First-principles data

## MgZn5S4Te2 [P3m1, no. 156]
HSE12s results
calculated band gap: 1.25 eV

## perovskite SrFeO3
DFT-r2SCAN results
remark: without LO-TO splitting
highest zone-center phonon frequency: 537 cm⁻¹
experiment: highest zone-centre phonon = 559 cm⁻¹ (cubic perovskite, 300 K, far-infrared ellipsometry)

## SrCdO2 [P3121, no. 152]
DFT-r2SCAN results
density: 5.380 g/cm³
mean distance to the nearest neighbour: 2.216 Å
lattice constant a: 5.950 Å
lattice constant c: 7.008 Å
mean distance from the Cd site to its 4 nearest neighbours: 2.188 Å

## MgSn2S3 [P-3m1, no. 164]
TM results
density of states within about 0.2 eV of the Fermi level: 0.047 states/eV per atom

## CsBaIrH6 [F-43m, no. 216]
PET-OMat-S+D3(BJ) (machine-learned potential) results
volume: 16.0 Å³ per atom

## ordered Nb0.5Ta0.5W2 [Cmmm, no. 65]
DFT-PBEsol results
density of states within about 0.2 eV of the Fermi level: 0.387 states/eV per atom
shear modulus (Hill average): 126.4 GPa
Young's modulus (Hill average): 329.2 GPa
Drude plasma energy (mean over directions): 6.841 eV
resistivity times mean free path, ρλ (mean over directions): 9.764 10⁻¹⁶ Ω m²
Poisson's ratio (Hill average): 0.303

## LiVCoAl [F-43m, no. 216], +2.4% (001) biaxial strain, out-of-plane dimension fixed
PBEsol+DMFT results
largest lasting moment of a d shell in the paramagnet: 0.052 μB
largest instantaneous moment of a d shell: 1.966 μB

## RhPtCu4 [P4/mmm, no. 123]
DFT-HSE06 results
density of states within about 0.2 eV of the Fermi level: 0.459 states/eV per atom